Computed values

crystal & symmetry & functional & remark & formation energy [eV per atom] & measured \\
\hline
Cr2(SO4)3 & #148 & GGA-PBEsol & - & -1.58 & formation enthalpy = -695.7 kcal/mol (298 K) \\
RbBO2 & #167 & r2SCAN+D3 & - & -2.47 & formation enthalpy = -971 kJ/mol (298 K) \\
KIO4 & #88 & revPBE & - & -0.57 & formation enthalpy = -461 kJ/mol (298 K) \\
SbF3 & Ama2 & r2SCAN-L & - & -2.36 & formation enthalpy = -915.5 kJ/mol (orthorhombic, 298 K) \\
CsCl-type YAg & - & r2SCAN+D3 & - & -0.32 & formation enthalpy = -53.6 kJ/mol \\
MnSiO3 clinopyroxene & - & LAK & - & -2.66 & MnSiO3 (P-1): formation enthalpy = -315.7 kcal/mol (298 K, crystalline) \\
ErSi & #63 & BEEF-vdW & - & -0.80 & - \\
dimorphite (As4S3) & - & revPBE+D3 & - & -0.05 & - \\
orthorhombic GeS & - & HSE06+D3 & D3 may have made this false & -0.32 & formation enthalpy = -69 kJ/mol (298 K) \\
Lu5Ge3 & #193 & r2SCAN+D3 & - & -0.90 & formation enthalpy = -745 kJ/mol (give or take 0.023, at 298 K) \\
AgGaTe2 & I-42d & optB86b-vdW & - & -0.21 & formation enthalpy = -140.2 kJ/mol \\
beta-MgMoO4 & C2/m & optB86b-vdW & - & -2.45 & formation enthalpy = -329.9 kcal/mol (298 K) \\
ZnAs2 & #14 & PBE+D3 & - & -0.08 & formation enthalpy = -73.61 kJ/mol (emf of a molten-salt cell) \\
monoclinic CuF2 & #14 & optB86b-vdW & - & -1.60 & formation enthalpy = -539 kJ/mol (298 K) \\
BiCdO2Cl & #11 & BLYP & it relaxed far from the starting structure & -1.23 & - \\
scheelite-type BaMoO4 & I41/a & GGA-PBE & - & -2.58 & formation enthalpy = -2.691 eV/atom (298 K) \\
orpiment (As2S3) & - & revPBE+D3 & - & -0.15 & formation enthalpy = -85.8 kJ/mol (α, orpiment, 298.15 K) \\
crocoite (PbCrO4) & - & LAK & - & -1.83 & formation enthalpy = -930.9 kJ/mol, or -1.608 eV/atom (298.15 K) \\
NbIr & P4/mmm & r2SCAN+D3 & - & -0.59 & - \\
Ag5IO6 & #167 & HSE06 hybrid DFT & - & -0.15 & - \\
elpasolite Cs2AgBiBr6 & - & AM05 & - & -1.10 & - \\
LaRu4P12 & Im-3 & r2SCAN+D3 & - & -0.81 & - \\
Ba2BiFeS5 & #62 & r2SCAN meta-GGA & - & -1.44 & - \\
empressite (AgTe) & - & PBE0 & - & -0.14 & - \\
Rb2Cu2TiS4 & #132 & DFT-LDA & - & -1.14 & - \\
YbCl2 & #61 & r2SCAN+D4 & - & -2.68 & formation enthalpy = -191.1 kcal/mol, or -2.762 eV/atom (298 K) \\
TlHgCl3 & #62 & r2SCAN0 & - & -1.01 & - \\
cubic ScF3 & - & r2SCAN+D3 & - & -4.26 & formation enthalpy = -1629.2 kJ/mol (298 K) \\
K2Si4O9 wadeite & - & r2SCANh & - & -2.89 & K2Si4O9 (phase not stated): formation enthalpy = -4315.8 kJ/mol (298 K) \\
iridarsenite (IrAs2) & - & SCAN & - & -0.60 & - \\
Cu2SnS3 & #9 & revPBE & - & -0.28 & formation enthalpy = -264 kJ/mol, or -0.456 eV per atom (from its formation enthalpy from sulphides) \\
tetragonal USi2 & - & MACE-MPA-0 (a learned potential that was trained on PBE), at its own relaxed structure and not DFT's & - & -0.31 & formation enthalpy = -131 kJ/mol (direct-reaction calorimetry) \\